Calculated properties

r²SCAN+D3(BJ) predicts that chloroform in P6₃, No. 173 (pressurized to 3 GPa) has an electron band mass of 1.26 m_0.
SCAN+rVV10 predicts that VPt₃Se₆Te₂ in P3m1, No. 156 has a magnetic moment of 0.13 μB/atom.
PBEsol gives AgAuAl2S4 in P2221 a mass density of 4.924 g cm⁻³, an average nearest-neighbor distance of 2.315 angstrom, an a of 5.579 angstrom, a b lattice parameter of 10.53 angstrom, a unit cell dimension c of 5.593 angstrom and a mean distance between the aluminum site and the 4 closest atoms of 2.264 angstrom.
HSE06 gives ZnS in P42/mnm a formation energy from the elements of -0.90 eV/atom. In the lab, ZnS (F-43m) shows a formation enthalpy of -206.1 kJ/mol.
DD-r²SCANH predicts that C17H10N5O8Se4 in P-1 (on the lattice of C17H10N5O8S4) (remark: doubtful: the k-mesh, or the interpolation on it, may be too coarse) has a calculated E_g of 1.57 eV.
HSE06 predicts that B1 aluminum nitride has a calculated E_g of 6.09 eV. Measurements on AlN (wurtzite, P63mc) find a band gap of 6.28 eV (300 K).
r2SCAN gives ordered Mg₀.₂Zn₀.₈O in Immm, No. 71 (+2% biaxial strain in (001), no Poisson relaxation) an average nearest-neighbor distance of 2.148 angstrom, a d_min(Zn–first shell) of 2.152 angstrom and a maximum distance from Zn to its first-shell neighbors of 2.173 angstrom.
SevenNet-l3i5 (machine-learned potential) gives La2ScSn2 in Immm an isotropic shear modulus μ (Hill approximation) of 20.88 GPa, an E_VRH of 55.17 GPa, a Poisson's ratio ν_H in the Hill approximation of 0.321, a speed of sound (longitudinal, polycrystalline) of 3.647 km/s, a transverse wave speed c_T in a polycrystalline solid of 1.872 km/s and a θ_D from the mean sound velocity of 198.2 K.
r²SCAN+SOC predicts that V5Mo in P-3m1 has a volume of 13.6 Å³/atom.
LDA predicts that IrPdSi in P4/nmm, No. 129 has a formation energy from the elements of -0.39 eV/atom.
r2SCAN predicts that Cd₅ZnSe₃Te₃ in P3m1, No. 156 has an a of 4.430 angstrom, a unit cell dimension c of 21.83 angstrom, a mass density of 5.582 g cm⁻³ and an average nearest-neighbor distance of 2.656 angstrom.
PBEsol+SOC predicts that BaCo₃Cu₂ in P6/mmm, No. 191 has a near-Fermi-level density of states (DOS, window half-width ≈ 0.2 eV) of 1.007 states/eV per atom, a highest spin magnetic moment among all atomic sites of 1.532 μB and a maximum on-site orbital magnetic moment (absolute value) of 0.121 μB.
LDA gives CdI2-type vanadium ditelluride (+1% strain applied along the [0001] axis) a near-Fermi-level density of states (DOS, window half-width ≈ 0.2 eV) of 0.843 states/eV per atom, a ⟨v_F⟩ of 2.830 10⁵ m/s, a spin polarization near the Fermi level of -1.73 %, a highest spin magnetic moment among all atomic sites of 0.460 μB, a magnetocrystalline anisotropy constant K (K > 0 for an easy axis) of -0.761 MJ/m³ and an orbital part of the moment on the most strongly magnetic element of 0.000 μB.
r²SCAN+rVV10 gives potassium hexachlorotantalate(IV) in Fm3̄m, No. 225 ((110) plane strained biaxially by +1%) a near-Fermi-level density of states (DOS, window half-width ≈ 0.2 eV) of 1.002 states/eV per atom.
r2SCAN predicts that NiSiP₂ in R3m, No. 160 has a volume of 16.7 Å³/atom.
HSE06+BSE predicts that Sr3Nb2O8 in R-3m has a binding energy E_bind of the lowest momentum-direct exciton of 0.809 eV, a lowest optically allowed excitonic transition energy of 5.156 eV and an index of refraction at 589 nm (excitons included) of 1.956.
HSE06 predicts that Pb4SrTe5 in R-3m has a calculated smallest valence-to-conduction band gap at the same k-point of 1.470 eV.
r2SCAN gives In3Al4P4As3 in R3m a mass density of 4.013 g cm⁻³, an average nearest-neighbor distance of 2.456 angstrom, an a of 4.050 angstrom, a unit cell dimension c of 70.00 angstrom and a mean distance between the arsenic site and the 4 closest atoms of 2.546 angstrom.
PBEsol predicts that Ti₂NbVO₈ in Pmmm, No. 47 has a near-Fermi-level density of states (DOS, window half-width ≈ 0.4 eV) of 0.436 states/eV per atom, a spin polarization near the Fermi level of 57.96 % and a highest spin magnetic moment among all atomic sites of 1.245 μB.
SevenNet-0 (machine-learned potential) predicts that TiAg₈ in I4/mmm, No. 139 has an isotropic shear modulus μ (Hill approximation) of 19.06 GPa, an E_VRH of 53.57 GPa, a C11 of 121.8 GPa, a C12 of 76.09 GPa, a C13 of 87.14 GPa and a C33 of 104.2 GPa.
ωB97X predicts that Cu₂CdSiTe₄ in Ama2, No. 40 has a calculated smallest valence-to-conduction band gap at the same k-point of 5.305 eV.
PBEsol predicts that Ga2B3N3P2 in I-4m2 (remark: doubtful: it relaxed to a cell whose proportions differ from the given one's by over 8%) has a formation energy from the elements of -0.24 eV/atom.
HSE06 predicts that LaZn₃Al in I4mm, No. 107 (-0.8% strain applied along the [110] axis) has a near-Fermi-level density of states (DOS, window half-width ≈ 0.2 eV) of 0.314 states/eV per atom.
AM05 predicts that Ni2W2Si3Ge in P4mm has a near-Fermi-level density of states (DOS, window half-width ≈ 0.2 eV) of 0.723 states/eV per atom.
LDA gives Ru₃IrGa₄ in R3̄m, No. 166 a calculated E_g of 0.00 eV.
rev-vdW-DF2 gives HfPtS₄ in P3̄m1, No. 164 a formation energy from the elements of -1.10 eV/atom.
SevenNet-l3i5 (machine-learned potential) predicts that Ba₃Fe₂GeO₉ in P3̄m1, No. 164 has a C44 of 37.01 GPa, a Poisson's ratio ν_H in the Hill approximation of 0.336, a speed of sound (longitudinal, polycrystalline) of 5.328 km/s, a transverse wave speed c_T in a polycrystalline solid of 2.646 km/s and a θ_D from the mean sound velocity of 374.0 K.
r2SCAN predicts that Ti2RuNiBi2 in I-42d has an electron band mass of 0.93 m_0.
GFN1-xTB (tight binding) predicts that NbPt₂SSe₅ in P3m1, No. 156 (pressurized to 1 GPa) has a volume of 17.6 Å³/atom.
LDA gives FeB-type zirconium monogermanide (pressurized to 4 GPa) a near-Fermi-level density of states (DOS, window half-width ≈ 0.2 eV) of 0.242 states/eV per atom.
SevenNet-l3i5 (machine-learned potential) gives Fe13Ir3 in P4/mmm a volume of 11.8 Å³/atom.
LDA gives Al2GaPAs2 in Imm2 (+4.5% shear strain between [100] and [001]) (remark: doubtful: the differences between the cells may be largely numerical noise or rounding) an electron band mass of 0.32 m_0.